First-principles data

## ordered SnSe0.5Te0.5 (R-3m)
PET-OMAD-S (machine-learned potential) results
remark: without LO-TO splitting
top optical phonon: 129 cm⁻¹

## Ti2SnO6 (C2), +1% biaxial strain in the (001) plane
PET-OMat-S (machine-learned potential) results
volume: 20 Å³ per atom

## AgAuNi2In8 (P422)
PET-OMat-S (machine-learned potential) results
lowest optical phonon at the zone centre (negative if imaginary): 35.55 cm⁻¹

## YSc3AlN5 (Imm2)
DFT (r2SCAN) results
longest distance from Y to its first shell of neighbours: 2.381 Å

## BaAg2Pb (R-3m)
DFT (PBEsol) results
volume: 29 Å³ per atom

## GaAlPN (Pmm2)
DFT (PBEsol) results
remark: without LO-TO splitting
top optical phonon: 577 cm⁻¹

## Mn2SeTe (P-4m2), on the lattice of Zn2SeTe
DFT (PBEsol) results
density of states within about 0.2 eV of the Fermi level: 0.729 states/eV per atom
mean Fermi velocity: 2.945 10⁵ m/s
spin polarisation near the Fermi level: -28.33 %
largest spin moment on one atom: 4.039 μB

## rhodium dioxide, two-dimensional crystal
rVV10 results
work function: 7.0 eV

## Al3As2Sb (C222)
DFT (PBEsol) results
mean electron mass: 0.15 electron masses

## wurtzite ZnSe (P63mc)
DFT (PBEsol) results
volume: 22 Å³ per atom
experimental value: volume 22.39 Å³/atom (diffraction)

## Ge3C (R3m)
DFT (LDA) results
volume: 16 Å³ per atom

## CrW2CN2 (Amm2)
DFT (r2SCAN) results
volume: 10 Å³ per atom